TiAgSn (space group F-43m) | PBEsol (remark: not the ground state) | magnetic moment 0.19 μB/atom
NiWO4 (space group P2/c), -3% equibiaxial strain in (100) | BLYP+U (remark: not the ground state) | magnetic moment 0.33 μB/atom
MnZn3Se4 (space group P-42m) | PBEsol | magnetic moment 0.00 μB/atom
SrNiO3 (space group Pm-3m) | HSE06 (remark: doubtful) | magnetic moment 0.00 μB/atom
CuFe2IO6 (space group R3) | LDA+U | magnetic moment 0.00 μB/atom
Mn3Pt2 (space group P4/mmm) | LDA (remark: not the ground state; doubtful) | magnetic moment 1.70 μB/atom
Sc2Mn2CoNi3 (space group Fmmm) | HSE06 | magnetic moment 1.27 μB/atom
CuCoPd2As2 (space group P-4m2) | HISS (remark: doubtful: the cell isn't fully relaxed) | magnetic moment 0.29 μB/atom
MnCo2Al3 (space group P4/mmm) | LDA | magnetic moment 0.29 μB/atom
L21 FeCo2Ge, +2.4% strain applied along the [110] axis | MS-PBEl | magnetic moment 1.50 μB/atom [expt.: unstrained FeCo2Ge (full-Heusler, Fm-3m): saturation moment per atom = 1.385 μB]
cubic SrFeO3, +1.5% equibiaxial strain in (110) | r²SCAN | magnetic moment 0.79 μB/atom [expt.: unstrained SrFeO3 (Pm-3m): saturation moment per atom = 0.7 μB (in a saturating field, 4 K, pulsed-field magnetization along [111])]
ZrTiZn4 (space group F-43m), +2.25% biaxial strain in the (001) plane, other dimensions held | PBEsol | magnetic moment 0.34 μB/atom
Mg2TiAl (space group F222) | PBEsol+SOC | magnetic moment 0.19 μB/atom
2H-VTe2 (space group P63/mmc) | r2SCAN+rVV10+SOC | magnetic moment 0.33 μB/atom
V5Fe (space group P4/mmm), on the lattice of Ta5Fe | LDA (remark: doubtful) | magnetic moment 0.01 μB/atom
Mn2GeS4 (space group I-42m) | r²SCAN (remark: doubtful: it relaxed to a cell whose proportions differ from the given one's by over 8%) | magnetic moment 0.00 μB/atom
FeAl (space group Imma), +3% equibiaxial strain in (001), other strain components zero | r2SCAN+rVV10 | magnetic moment 1.15 μB/atom
CuAgCoBr4 (space group I-4) | r2SCANh | magnetic moment 0.43 μB/atom
LaCoAgSi2 (space group F222) | mBEEF | magnetic moment 0.32 μB/atom
Heusler MnIr2Al | r²SCAN | magnetic moment 1.02 μB/atom
V2Se5 (space group P21/m) | r2SCAN+D3(BJ) | magnetic moment 0.19 μB/atom
RhNiCu (space group P4mm) | r²SCAN | magnetic moment 0.53 μB/atom
ZrV2S2Se4 (space group C2) | rVV10 | magnetic moment 0.24 μB/atom
Sc3VO4Br4 (space group Fmm2), at 1.5 GPa | r2SCAN+D3(BJ)-ATM | magnetic moment 0.17 μB/atom
Cu3Au-type VPt3, -3% strain applied along the [001] axis | GAM | magnetic moment 0.31 μB/atom [expt.: unstrained VPt3 (Cu3Au type, Pm-3m): saturation moment per atom = 0.0253 μB (atomically ordered)]
CsNdO2 (space group R-3m), at 8 gigapascals | vdW-DF2 (remark: doubtful: the cell isn't fully relaxed) | magnetic moment 0.75 μB/atom
BaFeSeO6 (space group P312), on the lattice of BaFeTeO6 | PBE0 (remark: doubtful) | magnetic moment 0.22 μB/atom
Fe3N2 (space group I4/mmm), +1.5% strain applied along the [100] axis | WC (remark: not the ground state) | magnetic moment 0.00 μB/atom
GdSnN (space group P4/nmm), at 0.5 GPa | PBEsol | magnetic moment 2.20 μB/atom
CoIr7 (space group Fm-3m) | PBEsol | magnetic moment 0.31 μB/atom
NiZrO3 (space group R-3), +1.5% equibiaxial strain in (10-10) | r2SCAN+rVV10 | magnetic moment 0.40 μB/atom
LaCoSi (space group P4/nmm) | r²SCAN | magnetic moment 0.13 μB/atom